{"compound": "FePtCo6", "space_group": "P4/mmm, no. 123", "method": "MACE-MPA-0 (machine-learned potential)", "cell volume per atom [Å3/atom]": 11.8}
{"compound": "HfSn3O8", "space_group": "Cmmm, no. 65", "system": "at 4.5 GPa", "method": "r2SCAN", "cell volume per atom [Å3/atom]": 10.7}
{"compound": "CaGd2Au7Si4", "space_group": "Pnnm", "method": "PBE+U", "cell volume per atom [Å3/atom]": 19.4}
{"compound": "SnZnO2", "space_group": "P4mm, no. 99", "system": "at 2 GPa", "method": "SevenNet-l3i5+D3(BJ) (machine-learned potential)", "cell volume per atom [Å3/atom]": 14.7}
{"compound": "Sr2FeI6", "space_group": "Fm-3m, no. 225", "method": "LDA", "cell volume per atom [Å3/atom]": 31.4}
{"compound": "WSn2", "space_group": "P6_222, no. 180", "method": "MACE-MPA-0 (machine-learned potential)", "cell volume per atom [Å3/atom]": 19.3}
{"compound": "Mn2Fe3PdNi4", "space_group": "P4mm, no. 99", "method": "SevenNet-0 (machine-learned potential)", "cell volume per atom [Å3/atom]": 12.0}
{"compound": "Zn2STe", "space_group": "R3m", "method": "PBEsol", "cell volume per atom [Å3/atom]": 23.5}
{"compound": "MgSnSeTe", "space_group": "P-6m2, no. 187", "method": "r2SCAN+rVV10", "cell volume per atom [Å3/atom]": 35.4}
{"compound": "Y3Si6N11", "space_group": "P4bm", "system": "+3% biaxial strain in the (001) plane", "method": "MACE-MPA-0+D3(BJ) (machine-learned potential)", "cell volume per atom [Å3/atom]": 12.3}
{"compound": "WAl3", "space_group": "I4/mmm, no. 139", "method": "PET-MAD-S 1.6 (machine-learned potential)", "cell volume per atom [Å3/atom]": 14.9}
{"compound": "fcc titanium", "method": "AM05", "cell volume per atom [Å3/atom]": 16.8, "experiment": "Ti (P63/mmc): volume 17.66 Å³/atom (diffraction)"}
{"compound": "MgCr2S4", "space_group": "Fd-3m", "method": "LAK", "cell volume per atom [Å3/atom]": 19.4}
{"compound": "ordered Cd0.5Zn0.5O", "space_group": "P3m1, no. 156", "method": "r2SCAN", "cell volume per atom [Å3/atom]": 13.9}
{"compound": "CsTlBr3", "space_group": "Pm-3m", "system": "-1.5% uniaxial strain along [110]", "method": "PBE", "cell volume per atom [Å3/atom]": 40.4}
{"compound": "ordered In0.25Ga0.75As", "space_group": "Cm, no. 8", "system": "(100) biaxial strain, ε = -0.8%", "method": "rSCAN", "cell volume per atom [Å3/atom]": 23.9}